DFT results

formula  symmetry  system  functional  remark  result  lab value
RuB4  Pnnm  -2.4% uniaxial strain along [100]  GGA-PBE  -  computed bandgap 0.0 eV  -
CdB2ZrO6  R-3, no. 148  -  MACE-MPA-0 (machine-learned potential)  without LO-TO splitting  top zone-centre optical mode 1158 cm-1  -
ordered NiSi0.25Ge0.75  Pm, no. 6  under biaxial strain of -1.6% in the (100) plane  PET-OMAD-S (machine-learned potential)  -  strain energy per atom 3.139 meV/atom; average in-plane stress (tensile positive) -2.529 GPa  -
MgFeO2  P4/mmm, no. 123  -  r²SCAN  -  computed bandgap 0.0 eV  -
Sr2IrO4  I4/mmm, no. 139  -  MS2  -  DOS near E_F (about ±0.2 eV) 0.534 states/eV per atom  -
MnFePd6  Fm-3m  -  GGA-PBEsol  -  total magnetic moment per atom 1.1 μB/atom  -
Ca2OF2  Cmmm  at 1.5 GPa  r²SCAN  -  volume per atom 14 Å3/atom  -
Sn2MnO4  Fd-3m  -  r²SCAN  -  total magnetic moment per atom 0.7 μB/atom  -
trigonal Te  P3_121, no. 152  -  SevenNet-0+D3(BJ) (machine-learned potential)  doubtful  volume per atom 31 Å3/atom  volume 33.77 Å³/atom (diffraction)
Pb3ZrNb2O9  Cmmm  on the lattice of Pb3ZrTi2O9  GGA-PBEsol  -  DOS near E_F (about ±0.4 eV) 0.300 states/eV per atom  -
ordered Mo0.5W0.5S2  -  freestanding sheet, uniaxially strained in-plane by +1.5%, normal to a shortest lattice vector  GGA-PBE  -  in-plane lateral strain -0.324 %  -
ordered Mg0.1Cd0.1Zn0.8Se  P3m1, no. 156  -  r²SCAN  -  E_f -0.9 eV atom⁻¹  -
HfWN  Cm  on the lattice of TiWN  r²SCAN  -  DOS near E_F (about ±0.2 eV) 0.256 states/eV per atom  -
Pb2AlTaO6  P4/mmm, no. 123  -  SevenNet-l3i5 (machine-learned potential)  -  bulk modulus K 171 GPa  -
HfMo5CN5  P3m1, no. 156  -  BLYP  -  DOS near E_F (about ±0.4 eV) 0.418 states/eV per atom  -
Li5PH2  P4/mmm  -  PBE+D3  -  E_f -0.5 eV atom⁻¹  -